Computed values

## monoclinic UV2O6 (C2/m)
PBEsol results
mean atomic volume: 11.6 Å^3/atom

## CaPb2Te3 (Immm)
SevenNet-0 (machine-learned potential) results
mean atomic volume: 34.8 Å^3/atom

## rhombohedral ScZrP2 (R-3m)
PBEsol results
mean atomic volume: 17.9 Å^3/atom

## Nb5W4 (I4/mmm)
PBEsol results
mean atomic volume: 16.6 Å^3/atom

## orthorhombic CdGaNO (Pca2_1)
SevenNet-l3i5 (machine-learned potential) results
mean atomic volume: 14.0 Å^3/atom

## triclinic AgAu3Hg4SeS3 (P1)
r2SCAN results
remark: doubtful: it relaxed to a cell whose proportions differ from the given one's by over 8%
mean atomic volume: 25.3 Å^3/atom

## rhombohedral SrBiO3 (R-3)
PBEsol results
mean atomic volume: 15.6 Å^3/atom
expt.: SrBiO3 (P21/c): volume 15.38 Å³/atom (diffraction)

## tetragonal ordered Mg0.2Zn0.8O (I4/mmm)
HSE06 results
mean atomic volume: 9.7 Å^3/atom

## orthorhombic Al5Sb3Se3 (Pmm2)
r2SCAN results
mean atomic volume: 28.5 Å^3/atom

## Ba2MgN6Ge6O6 (R-3)
HSE06 results
mean atomic volume: 15.3 Å^3/atom

## orthorhombic Mo2Si3C5 (Imm2)
r2SCAN results
mean atomic volume: 11.5 Å^3/atom

## monoclinic In5AlAs4Sb2 (Pm)
PET-OMAD-S (machine-learned potential) results
mean atomic volume: 29.4 Å^3/atom

## monoclinic CuNi3Sn2Sb (Cm)
SevenNet-l3i5 (machine-learned potential) results
mean atomic volume: 17.0 Å^3/atom

## orthorhombic Zr3MoV2Si3 (Amm2)
r2SCAN results
mean atomic volume: 16.7 Å^3/atom

## tetragonal Ta2Ti5WMo4 (I4/mmm)
HSE06 results
mean atomic volume: 16.2 Å^3/atom

## monoclinic Mo2VSe5Te (Cm)
r2SCAN+D3(BJ) results
mean atomic volume: 21.3 Å^3/atom

## tetragonal BaEu3Ti4O10 (I4/mmm)
PBEsol results
mean atomic volume: 13.0 Å^3/atom

## orthorhombic MgZn3Se2Te2 (Pmm2)
r2SCAN results
mean atomic volume: 26.6 Å^3/atom

## Zr2PdPt3Si4 (C222)
r2SCAN results
mean atomic volume: 16.0 Å^3/atom

## monoclinic As2Te2S (C2/m)
HSE06+D3 results
mean atomic volume: 26.2 Å^3/atom

## cubic NbWMo2 (F-43m)
PBEsol results
mean atomic volume: 15.9 Å^3/atom

## monoclinic ZnWS4 (C2/c)
r2SCAN+rVV10 results
mean atomic volume: 21.7 Å^3/atom

## tetragonal BaVNiAs2 (I-4m2)
PBEsol results
mean atomic volume: 20.2 Å^3/atom

## orthorhombic KLiAg2I4 (I222)
PBEsol results
mean atomic volume: 33.8 Å^3/atom

## LaAg2AlIn (P4/mmm)
r2SCAN results
mean atomic volume: 23.1 Å^3/atom

## orthorhombic SrNiSO2 (Cmcm)
PET-MAD-S 1.6 (machine-learned potential) results
mean atomic volume: 15.0 Å^3/atom

## BaMgSi (Pnma)
revM06 results
mean atomic volume: 27.6 Å^3/atom
expt.: BaMgSi (P4/nmm): volume 27.88 Å³/atom (diffraction)

## hexagonal Ti4AlSiN2 (P-6m2)
r2SCAN results
mean atomic volume: 12.7 Å^3/atom

## tetragonal Ra2TeH2 (I4/mmm)
PET-MAD-S 1.6 (machine-learned potential) results
mean atomic volume: 30.8 Å^3/atom

## orthorhombic SrCaPd2Ag2 (Imm2)
HSE06 results
mean atomic volume: 21.5 Å^3/atom

## tetragonal PtS (P4_2/mmc)
r2SCAN results
mean atomic volume: 18.7 Å^3/atom
expt.: volume 18.36 Å³/atom (diffraction)

## monoclinic TiNb11 (P2/m)
PET-OMat-S (machine-learned potential) results
mean atomic volume: 18.2 Å^3/atom